DFT results

| Crystal | Symmetry | Case | Theory | Remark | Result | observed |
|---|---|---|---|---|---|---|
| hexagonal TaP | P-6m2, no. 187 | - | PET-OMAD-S (machine-learned potential) | - | volume 15.5 Å³ per atom | - |
| tetragonal LaTi2S4I | P4/mmm, no. 123 | - | SevenNet-l3i5 (machine-learned potential) | - | bulk modulus 56 GPa | - |
| orthorhombic Bi2RuFeO6 | Pmm2, no. 25 | - | DFT-PBEsol | doubtful | lattice constant a 3.780 Å; lattice constant b 7.527 Å; lattice constant c 4.586 Å; density 8.537 g/cm³; mean distance to the nearest neighbour 1.987 Å | - |
| tetragonal Si2Bi2O | I4/mmm, no. 139 | in the Si2Sb2O lattice | rSCAN | - | density of states within about 0.2 eV of the Fermi level 0.290 states/eV per atom | - |
| cubic ScSn3Si4 | Pm-3m, no. 221 | +1.5% biaxial strain parallel to (001) | PET-OMat-S (machine-learned potential) | - | volume 22.8 Å³ per atom | - |
| trigonal SnPt2S6 | P-31m, no. 162 | -2% biaxial strain parallel to (0001) | DFT (LDA) | doubtful | mean electron mass 0.63 electron masses | - |
| rhombohedral ordered Sc0.8In0.2N | R-3m, no. 166 | - | PET-OMAD-S (machine-learned potential) | - | volume 11.4 Å³ per atom | - |
| Li8SnO6 | R-3 | - | DFT-PBEsol | without LO-TO splitting | top optical phonon 633 cm⁻¹ | - |
| RbYS2 | R-3m | +2% biaxial strain in the (11-20) plane, other dimensions held | DFT-PBEsol | without LO-TO splitting | top optical phonon 261 cm⁻¹ | - |
| monoclinic SnSi5C6 | C2, no. 5 | at 10 GPa | GFN1-xTB (tight binding) | - | hole mass (harmonic mean over directions) 0.803 m_e | - |
| β-Si3N4 | - | P63/m before relaxation | AM05 | - | volume 10.5 Å³ per atom | volume 10.39 Å³/atom (150 K, diffraction) |
| brookite TiO2 | Pbca | -0.5% biaxial strain in the (001) plane | DFT-PBE | - | hole mass (harmonic mean over directions) 1.456 m_e | unstrained TiO2 (anatase, I41/amd): hole mass 0.8 m_e |
| rhombohedral HfWCSi | R3m, no. 160 | [1-100] axis strained uniaxially by +2% | DFT-PBEsol | - | mean transverse strain -0.652 % | - |
| tetragonal CsCu4As3 | P4/mmm, no. 123 | - | PET-OMat-S (machine-learned potential) | without LO-TO splitting | top optical phonon 210 cm⁻¹ | - |
| cubic Er | Fm-3m, no. 225 | - | DFT-PBEsol | - | volume 30.3 Å³ per atom | Er (P63/mmc): volume 30.64 Å³/atom (diffraction) |
| tetragonal ordered Zr0.25Ti0.75O2 | P-4m2, no. 115 | at 4 GPa | GFN1-xTB (tight binding) | doubtful | hole mass (harmonic mean over directions) 3.474 m_e | - |
| chalcopyrite AgInSe2 | - | at 3 GPa | SevenNet-l3i5 (machine-learned potential) | - | volume 27.4 Å³ per atom | AgInSe2 (I-42d) at ambient pressure: volume 27.00 Å³/atom (diffraction) |
| cubic VFe10Pd12C6 | F-43m, no. 216 | - | DFT-PBE | - | volume 11.9 Å³ per atom | - |
| trigonal ScGe2SbTe5 | P3m1, no. 156 | - | DFT (LDA) | - | computed band gap 0.42 eV | - |
| 2H-SiC | - | - | WC | - | lowest optical phonon at the zone centre (negative if imaginary) 253.8 cm⁻¹ | - |
| tetragonal PbZrO3 | P4mm, no. 99 | - | DFT-r2SCAN | doubtful: it includes the strain energy of another functional's geometry | energy of formation -2.78 eV per atom | - |
| cubic HfPtSi | F-43m, no. 216 | - | DFT-r2SCAN | - | elastic constant C44 88.07 GPa; Poisson's ratio (Hill average) 0.316; longitudinal speed of sound in a polycrystal 4.755 km/s; transverse speed of sound in a polycrystal 2.468 km/s; elastic Debye temperature 309.9 K | - |
| orthorhombic MgAl3 | Cmmm, no. 65 | -1.5% biaxial strain parallel to (001) | DFT-PBE | - | volume 17.6 Å³ per atom | - |
| trigonal Ti3Ta2 | P3m1, no. 156 | - | DFT (LDA) | - | computed band gap 0.00 eV | - |
| monoclinic ordered W0.75Mo0.25HfSi2 | Pm, no. 6 | - | MACE-MPA-0 (machine-learned potential) | doubtful: it relaxed to a cell whose proportions differ from the given one's by over 8% | lowest optical phonon at the zone centre (negative if imaginary) 66.54 cm⁻¹ | - |
| trigonal ordered In0.5Al0.5YN2 | P3m1, no. 156 | - | PW91 | - | volume 16.0 Å³ per atom | - |
| tetragonal LaSiGeTaO8 | I-4m2, no. 119 | +0.75% biaxial strain parallel to (100) | DFT-PBEsol | - | lattice constant c 6.178 Å; density 6.083 g/cm³; mean distance to the nearest neighbour 1.805 Å; shortest distance from O to its first shell of neighbours 1.675 Å; longest distance from O to its first shell of neighbours 1.774 Å; strain normal to the (100) plane -0.418 % | - |
| BaSrHf2O6 | Fm-3m | - | DFT-PBEsol | doubtful | energy of formation -3.49 eV per atom | - |
| Ti3Cr2N5 | C2/m | -0.8% biaxial strain in the (010) plane | DFT-PBEsol | - | computed band gap 0.00 eV | - |
| NaLiSbNbO6 | R3 | - | DFT-PBE | - | volume 11.5 Å³ per atom | - |
| monoclinic Zn6WTeN8 | Pm, no. 6 | [001] axis strained uniaxially by -1.2% | HSE06@PBE | - | computed band gap 2.54 eV | - |
| MoS2 | - | isolated sheet | PET-MAD-S 1.6 (machine-learned potential) | - | lowest optical phonon at the zone centre (negative if imaginary) 257.1 cm⁻¹ | - |